DFT results

compound, space group, lab value, method, remark, result
Ca10Ge16B6O51, Pba2, -, optB88-vdW, -, unit-cell edge length a 15.198 Å; unit cell dimension b 26.517 Å; unit-cell parameter c 4.751 Å
Rh2Lu Laves phase, -, a = 7.404 Å (C15), optB88-vdW, -, unit-cell edge length a 7.456 Å
PbFeO4B, Pnma, "a = 7.009, b = 5.941, c = 8.334 Å (X-ray diffraction, on the paper's own axes)", r2SCAN+U, -, unit-cell edge length a 7.125 Å; unit cell dimension b 6.010 Å; unit-cell parameter c 8.301 Å
CsH2PO4, P21/m, "a = 7.912, b = 6.383, c = 4.88 Å (X-ray diffraction, on the paper's own axes)", revTPSS, -, unit-cell edge length a 4.988 Å; unit cell dimension b 6.402 Å; unit-cell parameter c 8.102 Å; interaxial angle β 109.46 °
LBO (lithium triborate), Pna21, "a = 8.444, b = 7.377, c = 5.189 Å (173 K, diffraction, on the paper's own axes)", PBE, -, unit-cell edge length a 8.511 Å; unit-cell parameter c 5.256 Å
antifluorite potassium selenide, -, a = 7.692 Å (antifluorite), revPBE+D3, -, unit-cell edge length a 7.630 Å
Cs5P5Se12, P-4, "a = 13.968, c = 7.546 Å (292 K, diffraction)", optB86b-vdW, -, unit-cell edge length a 13.792 Å; unit-cell parameter c 7.539 Å
thorium sesquisulfide (Th2S3), Pnma, "a = 10.99, b = 3.96, c = 10.85 Å (diffraction, on the paper's own axes)", AM05, -, unit-cell edge length a 10.779 Å; unit cell dimension b 3.896 Å; unit-cell parameter c 10.677 Å
KSbSe2, P-1, -, HSE06, it relaxed far from the starting structure, "unit-cell edge length a 6.664 Å; unit cell dimension b 6.599 Å; unit-cell parameter c 12.444 Å; unit-cell parameter α 90.30 °; interaxial angle β 96.90 °; unit cell angle ∠(a, b) 90.54 °"
GaZr2, I4/mcm, "a = 6.708, c = 5.437 Å (diffraction)", r2SCAN0, -, unit-cell edge length a 6.705 Å; unit-cell parameter c 5.419 Å
Heusler MnCo2Si, Fm-3m, a = 5.67 Å (L21), vdW-DF3-opt2, -, unit-cell edge length a 5.594 Å
Zr3Al, Pm-3m, a = 4.372 Å (Cu3Au type), LDA, -, unit-cell edge length a 4.290 Å
TbPO4, I41/amd, "a = 6.932, c = 6.061 Å (xenotime, single crystal, single-crystal X-ray diffraction)", rev-vdW-DF2, -, unit-cell edge length a 6.934 Å; unit-cell parameter c 6.070 Å
L21 MnRu2Si, -, a = 5.887 Å (powder), r²SCAN, -, unit-cell edge length a 5.890 Å
cerussite (lead carbonate), -, "a = 5.19 Å (oP20, on the paper's own axes)", r²SCAN, -, unit-cell edge length a 6.099 Å; unit cell dimension b 5.188 Å; unit-cell parameter c 8.548 Å
delafossite copper gallium oxide, -, a = 2.98 Å (delafossite), SCAN, -, unit-cell edge length a 2.969 Å; unit-cell parameter c 17.119 Å